formula, symmetry, case, measured, method, remark, result
MgHfAsP, P2/m, -, -, PBEsol, -, longitudinal acoustic velocity (polycrystalline average) 4.820 km s⁻¹; polycrystalline transverse sound velocity 2.709 km s⁻¹; θD from elastic constants 335.4 K
AgHfNbO5, C2/c, -, -, evGW@r²SCAN, -, calculated minimum direct band gap 4.684 eV
W5TaN6, P3m1, -, -, HSE06, -, formation energy from the elements -0.05 eV/atom
BaIr, P63/mmc, -, -, LAK, -, formation energy from the elements -0.43 eV/atom
Nb3Mo3Al2, R32, -, -, PBEsol, doubtful, ρ(300 K) 102.6 μΩ cm
MnFeInGa, Pmmm, -, -, HISS, -, electronic density of states near the Fermi level (within about 0.4 eV) 0.260 states/eV per atom; spin polarisation of the electronic states near the Fermi level -0.39 %; maximum local spin moment 4.330 Bohr magnetons
GaCl3, P-1, -, -, rVV10, -, softest optical mode frequency at q = 0 (negative if unstable) 26.01 cm^-1
Ru3RhSn8, P422, "biaxial ε∥ = +1%, (100) plane", -, PBEsol, -, calculated band gap 0.00 eV
MoFe2GaN, P4/mmm, -, -, PBEsol, without LO-TO splitting, highest-frequency Γ mode without LO–TO splitting 608 cm^-1
Ba3Fe2S6, I4/mmm, -, -, PBEsol, not the ground state; without LO-TO splitting, highest-frequency Γ mode without LO–TO splitting 350 cm^-1
Ti3Au, P4/mmm, -, -, BEEF-vdW, -, softest optical mode frequency at q = 0 (negative if unstable) 98.41 cm^-1
YNi2In4, I4/mmm, -, -, HISS, -, average volume per atom 19.3 A^3/atom
BaPtZn2, R-3m, -, -, WC, -, electronic density of states near the Fermi level (within about 0.2 eV) 0.561 states/eV per atom; average band velocity magnitude at EF 4.968 10⁵ m/s
Pb2CdSSe2, P-3m1, -, -, TM, -, average volume per atom 25.8 A^3/atom
Sc2AlN3, Immm, external pressure of 4 GPa, -, BEEF-vdW, -, average volume per atom 10.4 A^3/atom
ordered K0.5Na0.5GaSi, P4mm, -, -, PET-OMat-S (machine-learned potential), -, average volume per atom 24.1 A^3/atom
KAgZn3S3O, Cm, -, -, r2SCAN, -, highest Γ-point phonon frequency of the simulation cell 512.6 cm^-1
Co4NiAu, P4/mmm, -, -, MACE-MPA-0 (machine-learned potential), -, average volume per atom 12.3 A^3/atom
Au3GeS4, I-42m, -, -, MACE-MPA-0 (machine-learned potential), without LO-TO splitting, highest-frequency Γ mode without LO–TO splitting 298 cm^-1
MgLaCuP2, P3m1, -, -, r2SCAN, -, softest optical mode frequency at q = 0 (negative if unstable) 95.89 cm^-1; average lattice thermal conductivity at 300 K 2.135 W/m·K; 300 K lattice thermal conductivity (LTC) transverse to the c axis 2.543 W/m·K; c-axis phonon thermal conductivity κph at T = 300 K 1.321 W/m·K; directionally averaged lattice thermal conductivity at 300 K without isotope scattering 2.157 W/m·K
beta′-molybdic anhydride, -, "biaxial ε∥ = +2%, (001) plane", -, PBEsol, -, first-shell Mo bond distance (max.) 2.195 Å; relative change in the (001) interplanar spacing -0.838 %
Heusler MnCo2Si, -, "biaxial ε∥ = +1%, (001) plane", unstrained MnCo2Si (Fm-3m): volume 11.09 Å³/atom (diffraction), r2SCAN, -, average volume per atom 11.0 A^3/atom
WVS2Se2, P3m1, -, -, r²SCAN+D3(BJ), -, a 3.238 Å; unit-cell edge length c 12.54 Å; theoretical density 6.664 g/cc; average nearest-neighbor distance 2.422 Å
Ti2Ag3, C2/m, -, -, PBEsol, -, softest optical mode frequency at q = 0 (negative if unstable) 115.0 cm^-1